{"compound": "monoclinic ThIBr3", "space_group": "C2/m, #12", "method": "HSE06+D3", "computed band gap E_g [eV]": 3.61}
{"compound": "rhombohedral Ti12Li6Na2B32Cl", "space_group": "R-3m, #166", "system": "(0001) face", "method": "r²SCAN", "WF [eV]": 3.09}
{"compound": "trigonal Mg2SrBr6", "space_group": "P-31m, #162", "method": "r²SCAN", "G [GPa]": 13, "Young's modulus (Y) [GPa]": 34}
{"compound": "NiSn2", "space_group": "Fm-3m", "system": "(111) surface", "method": "the study of adsorption in HSE06+D4 (starting from r²SCAN's structures)", "adsorption energy of hydrogen from HSE06 with the D4 dispersion correction [eV]": -0.06}
{"compound": "rhombohedral Na3CuN4O12", "space_group": "R-3, #148", "method": "r²SCAN+U+rVV10", "mass per unit volume [g/cm³]": 2.79, "E_compound − E_competing phases [meV per atom]": 35}
{"compound": "rhombohedral SnPdRhHf2As", "space_group": "R3m, #160", "system": "(10-14) face", "method": "r²SCAN", "remark": "may be polar", "E_surf [J/m^2]": 1.78}
{"compound": "MgAl2GeAs4", "space_group": "I-42m", "system": "interstitial H", "method": "the study of a defect (r²SCAN+rVV10, against HSE06's band edges)", "defect formation energy at mid-gap under the most favorable growth conditions [eV]": 1.81}
{"compound": "orthorhombic V2O5", "space_group": "Pnma, #62", "method": "HSE", "computed E_g (direct) [eV]": 3.72, "experimental value": "V2O5 (Pmmn): smallest direct gap = 2.3 eV (powder, diffuse reflectance)"}
{"compound": "Ti2Os3Si", "space_group": "Cmcm", "method": "r²SCAN", "computed band gap E_g [eV]": 0.06}
{"compound": "rhombohedral PdFe3Zr2", "space_group": "R-3m, #166", "system": "(10-11) face", "method": "r²SCAN", "E_surf [J/m^2]": 2.18}
{"compound": "tetragonal Pt5NiVTa", "space_group": "P4/mmm, #123", "method": "r²SCAN", "mass per unit volume [g/cm³]": 17.82, "E_compound − E_competing phases [meV per atom]": 88, "E_coh per atom [eV/atom]": 6.26, "total DOS at the Fermi energy [per eV per atom]": 0.37}
{"compound": "monoclinic CoFeSi2", "space_group": "P2_1, #4", "system": "(011) face", "method": "r²SCAN", "E_surf [J/m^2]": 2.18}
{"compound": "rhombohedral Pd6Ba9O2", "space_group": "R3, #146", "method": "r²SCAN", "bulk elastic modulus [GPa]": 29}
{"compound": "orthorhombic Ti3La2O7Se2", "space_group": "Cmc2_1, #36", "system": "(100) face", "method": "r²SCAN", "E_surf [J/m^2]": 0.17}
{"compound": "orthorhombic WB", "space_group": "Pnma, #62", "system": "(210) face", "method": "r²SCAN", "E_surf [J/m^2]": 2.24}
{"compound": "trigonal Sn2InCuPt2Hf3", "space_group": "P3m1, #156", "system": "neutral V_Cu center, at the Cu-rich extreme", "method": "r²SCAN", "E_f [eV]": 2.21}